DFT results

1. hexagonal Al4SiC4: r2SCAN+rVV10 shear modulus 136 GPa, Young's modulus 326 GPa
2. ZnHfO3 (R-3c), (01-12) surface: DFT (r2SCAN) surface energy 1.3 J/m²
3. FeS (P4/nmm), nonmagnetic calculation: r2SCAN+rVV10 volume 16 Å³ per atom [lab value: FeS (P4/nmm): volume 16.98 Å³/atom (diffraction)]
4. SrCu2Ga (R-3m), (10-14) surface: DFT (r2SCAN) work function 3.2 eV
5. TaWO5 (C2/c): r2SCAN+U volume 12 Å³ per atom
6. half-Heusler ScPdBi (F-43m): hybrid DFT (HSE06) calculated band gap 0.3 eV
7. Fe4Pt (I4/mmm), (102) surface: DFT (r2SCAN) surface energy 2.2 J/m²
8. pyrochlore Gd2Mo2O7, u: 3.8, j: 0.2, double counting: following, bands: r2scan, kelvin: 600: r2SCAN+DMFT at 600 K with U = 3.8 eV and J = 0.2 eV, paramagnetic paramagnet's gap by DMFT 0.0 eV, paramagnet's largest lasting local moment along one axis by DMFT 1.18 μB, largest instantaneous local moment along one axis by DMFT 1.82 μB
9. rock-salt MgSe: DFT (r2SCAN) bulk modulus 66 GPa [lab value: bulk modulus 62.8 GPa (powder, energy-dispersive X-ray diffraction under pressure)]
10. RbK2Au3Sb2 (R-3m): r2SCAN+rVV10 volume 30 Å³ per atom
11. Cs2Zn3SiP4 (C222): HSE06, on LAK's cells HSE06 gap's slope with the logarithm of the volume -1.29 eV, HSE06 gap's slope with pressure 33.8 meV per GPa
12. ordered NiGe0.125Si0.875 (P-1): DFT (r2SCAN) bulk modulus 176 GPa
13. CdAsP (I2_12_12_1): an optimally tuned hybrid (PBE-based, with a spin-orbit correction) calculated excess of the least direct gap over the band gap, by the optimally tuned hybrid 0.61 eV
14. Ra4Ta4O11 (P4/mmm), (001) surface: DFT (r2SCAN) surface energy 1.0 J/m²
15. hollandite RbCr4O8: r2SCAN+DMFT on the frontier bands at 600 K instantaneous local moment along one axis by DMFT on the frontier bands 2.25 μB
16. Li2MgSiS4 (Pmn21): derived from DFT (r2SCAN) band gap of the r2SCAN run from which G0W0 starts 3.81 eV
17. BiInTe (R-3m): r2SCAN+rVV10 net moment 0.0 μB per atom
18. Sc2GeSe (I41/amd): derived from r2SCAN and from the RPA on formation and cohesion (on r2SCAN's orbitals) excess of the RPA's formation energy over the functional's 0.081 eV per atom
19. Zr4FeRh (I422): DFT (r2SCAN) net moment 0.4 μB per atom
20. La2TcN3 (Immm): DFT (r2SCAN) energy of formation -1.2 eV per atom
21. Cs3Mg2H7 (P2_1/m): DFT (r2SCAN) mass that the first step gives off as H2 0.13 %
22. Cd2OS (Pna21): r2SCAN+U volume 20 Å³ per atom
23. BaSr7MnTi7O24 (R3m): DFT (r2SCAN) calculated band gap 2.3 eV
24. Zn2TeS (Cm), (40-1) surface: DFT (r2SCAN) (remark: may be polar) surface energy 0.5 J/m²
25. LiYO2 (P4/nmm): derived from r2SCAN and from AFQMC on cohesion (with the RPA's size correction) cohesive energy per volume by AFQMC 0.479 eV/Å³
26. Zr2CuGe4 (Cmcm), (041) surface: DFT (r2SCAN) surface energy 1.4 J/m²
27. CuCdP (F-43m), (311) surface: DFT (r2SCAN) (remark: perhaps lowered by a distortion) surface energy 0.5 J/m²
28. α-AgGaO2 (R-3m): the RPA on a second structure type (on r2SCAN's orbitals) relative energy of the chalcopyrite form by the RPA 62 meV per atom, absolute RPA energy difference from the chalcopyrite form 62 meV per atom
29. MgSc2O4 (Fd-3m): hybrid DFT (HSE06) calculated band gap 5.7 eV
30. VCoSi (Pnma): r2SCAN, harmonic lowest optical phonon at Γ (negative if imaginary) by r2SCAN 155 cm⁻¹, highest phonon at Γ without the LO shift by r2SCAN 464 cm⁻¹, lowest phonon among the waves that double the cell (negative if imaginary) by r2SCAN 106 cm⁻¹, most imaginary phonon (negative, or 0 if there is none) by r2SCAN 0 cm⁻¹, top of the phonon spectrum by r2SCAN 465 cm⁻¹, mean phonon frequency by r2SCAN 288 cm⁻¹
31. ScAg2 (I4/mmm): DFT (r2SCAN) density 7.78 g/cm³, energy above competing phases -55 meV/atom, cohesive energy 3.55 eV/atom, states at Fermi level 0.37 per eV per atom
32. Fe13Rh3 (P4/mmm): DFT (r2SCAN) density 8.68 g/cm³, energy above competing phases 5 meV/atom, cohesive energy 4.93 eV/atom, states at Fermi level 0.39 per eV per atom